Mg$_{7}$Li (P$\bar{6}$m2), -0.5% biaxial strain in the (0001) plane | PBE+D4 | volume 21.9 Å³ per atom
LiTaO$_{3}$ (Cmcm) | GW (G0W0@PBE) | calculated smallest direct gap 5.726 eV; vs observed: LiTaO3 (R3c): smallest direct gap = 4.9 eV (298 K)
NiWO$_{4}$ (Cmmm), spins alternating (010) planes | optB88-vdW | volume 10.7 Å³ per atom; vs observed: NiWO4 (P2/c): volume = 10.65 Å³/atom (diffraction)
Ga3AlP4 (Amm2), at 1.5 GPa | GLLB-SC | hole mass (harmonic mean over directions) 0.275 m_e